| Compound | Symmetry | System | Theory | Result | measured |
|---|---|---|---|---|---|
| thallium | P6_3/mmc | at a pressure of 3 GPa | GGA-PBE | density 11.91 g/cm³; change in volume -8.375 % | Tl (hcp, P63/mmc) at ambient pressure: density = 11.85 g/cm³ (298 K) |
| cobalt aluminide | R-3m | alternating spin-up and spin-down (10-11) planes | GGA-PBEsol | density 6.022 g/cm³; mean distance to the nearest neighbour 2.462 Å | CoAl (Pm-3m): density = 6.04 g/cm³ (given as specific gravity) |
| GaB2As2P | Amm2 | - | r2SCAN+rVV10 | density 3.768 g/cm³; mean distance to the nearest neighbour 1.974 Å; lattice constant a 7.423 Å; lattice constant b 3.474 Å; lattice constant c 18.60 Å | - |
| InGa2P3 | R3 | - | GGA-PBEsol | density 4.416 g/cm³; mean distance to the nearest neighbour 2.382 Å; lattice constant a 6.816 Å; lattice constant c 19.47 Å; mean distance from the P site to its 4 nearest neighbours 2.420 Å | - |
| Cd4Ga2O7 | P63/mmc | - | GGA-PBEsol | density 6.583 g/cm³; mean distance to the nearest neighbour 2.084 Å; lattice constant a 3.360 Å; lattice constant c 36.18 Å; mean distance from the Cd site to its 4 nearest neighbours 2.155 Å | - |
| Ga4TeSe2S | P3m1 | P3m1 order with 12% unlike pairs | PBE+D3(BJ) | density 4.932 g/cm³; mean distance to the nearest neighbour 2.473 Å; lattice constant a 3.820 Å; lattice constant c 31.79 Å | - |
| CaHgPbSe3 | P-6 | - | GGA-PBE | density 5.171 g/cm³; mean distance to the nearest neighbour 2.893 Å; lattice constant a 7.494 Å; lattice constant c 4.521 Å; mean distance from the Pb site to its 3 nearest neighbours 2.653 Å | - |
| silicon diselenide | I-42d | - | GGA-PBE | density 3.744 g/cm³; mean distance to the nearest neighbour 2.312 Å; lattice constant a 5.986 Å; lattice constant c 9.210 Å; mean distance from the Se site to its 2 nearest neighbours 2.312 Å | SiSe2 (Ibam): density = 3.65 g/cm³ |
| copper(II) selenide | P4/nmm | - | PBE+D3(BJ) | density 6.543 g/cm³; mean distance to the nearest neighbour 2.430 Å; lattice constant a 3.716 Å; lattice constant c 5.237 Å; shortest distance from Cu to another atom 2.430 Å | CuSe (klockmannite, P63/mmc): density = 6.122 g/cm³ (298 K, X-ray density) |
| zirconium carbide | R3m | - | GGA-PBE | density 5.246 g/cm³; mean distance to the nearest neighbour 2.189 Å; lattice constant a 3.672 Å; lattice constant c 41.97 Å; mean distance from the Zr site to its 4 nearest neighbours 2.202 Å | ZrC (fcc, Fm-3m): density = 6.56 g/cm³ |
| LaScSn | I4/mmm | - | GGA-PBEsol | density 5.896 g/cm³; mean distance to the nearest neighbour 3.135 Å; lattice constant a 4.527 Å; lattice constant c 16.63 Å; mean distance from the Sn site to its 9 nearest neighbours 3.202 Å | - |
| Ba4CdO5 | I4/mmm | - | GGA-PBE | density 5.920 g/cm³; mean distance to the nearest neighbour 2.499 Å; lattice constant a 3.922 Å; lattice constant c 27.05 Å; mean distance from the Cd site to its 2 nearest neighbours 2.311 Å | - |
| Co5BiO12 | C2/m | - | PBE+D3(BJ) | density 5.963 g/cm³; mean distance to the nearest neighbour 1.905 Å; lattice constant a 5.054 Å; lattice constant b 8.754 Å; lattice constant c 8.917 Å; β of the conventional cell 100.9 ° | - |
| WMo3O8 | Cmmm | - | GGA-PBEsol | density 7.602 g/cm³; mean distance to the nearest neighbour 1.969 Å; lattice constant a 6.939 Å; lattice constant b 6.958 Å; lattice constant c 5.426 Å; mean distance from the Mo site to its 6 nearest neighbours 2.018 Å | - |
| ScAlN2 | Pmmn | - | GGA-PBE | density 4.123 g/cm³; mean distance to the nearest neighbour 2.088 Å; lattice constant a 3.025 Å; lattice constant b 4.405 Å; lattice constant c 6.042 Å; mean distance from the Al site to its 6 nearest neighbours 2.111 Å | - |
| C49 titanium disilicide | Cmcm | - | GGA-PBEsol | density 4.139 g/cm³; mean distance to the nearest neighbour 2.486 Å; lattice constant a 3.518 Å; lattice constant b 13.35 Å; lattice constant c 3.556 Å; shortest distance from Ti to another atom 2.564 Å | density = 3.9 g/cm³ (C49); TiSi2 (Cmcm): a = 3.55, b = 13.49, c = 3.55 Å (film, X-ray diffraction, on the paper's own axes) |
| LiYInP2 | Pmmm | - | GGA-PBEsol | density 4.860 g/cm³; mean distance to the nearest neighbour 2.620 Å; lattice constant a 3.799 Å; lattice constant b 3.887 Å; lattice constant c 6.307 Å; mean distance from the In site to its 8 nearest neighbours 2.745 Å | - |
| NaCuTiN2 | P-4m2 | - | GGA-PBEsol | density 3.921 g/cm³; mean distance to the nearest neighbour 2.109 Å; lattice constant a 3.531 Å; lattice constant c 5.515 Å; mean distance from the Na site to its 10 nearest neighbours 2.975 Å | - |
| WMoP3N | Cm | - | r²SCAN | density 8.046 g/cm³; mean distance to the nearest neighbour 2.042 Å; lattice constant a 10.98 Å; lattice constant b 3.095 Å; lattice constant c 4.699 Å; β of the conventional cell 91.22 ° | - |
| InAlO3 | R32 | - | GGA-PBE | density 5.777 g/cm³; mean distance to the nearest neighbour 1.991 Å; lattice constant a 5.240 Å; lattice constant c 13.76 Å; mean distance from the In site to its 6 nearest neighbours 2.205 Å | - |
| Hf2ZrWN4 | Cmmm | - | GGA-PBEsol | density 12.90 g/cm³; mean distance to the nearest neighbour 2.217 Å; lattice constant a 6.265 Å; lattice constant b 8.921 Å; lattice constant c 3.170 Å; mean distance from the W site to its 6 nearest neighbours 2.206 Å | - |
| LaPtSi | I4_1md | - | GGA-PBE | density 8.971 g/cm³; mean distance to the nearest neighbour 2.701 Å; lattice constant a 4.279 Å; lattice constant c 14.64 Å; mean distance from the Pt site to its 3 nearest neighbours 2.455 Å | a = 4.249, c = 14.534 Å (tetragonal, ordered derivative of alpha-ThSi2 type, powder, X-ray diffraction) |
| PtPd | R-3m | - | GGA-PBE | density 16.23 g/cm³; mean distance to the nearest neighbour 2.784 Å; lattice constant a 2.789 Å; lattice constant c 27.48 Å; mean distance from the Pt site to its 12 nearest neighbours 2.800 Å | - |
| CSi3O8 | C2 | - | GGA-PBEsol | density 2.641 g/cm³; mean distance to the nearest neighbour 1.524 Å; lattice constant a 6.577 Å; lattice constant b 6.567 Å; lattice constant c 6.529 Å; β of the conventional cell 90.34 ° | - |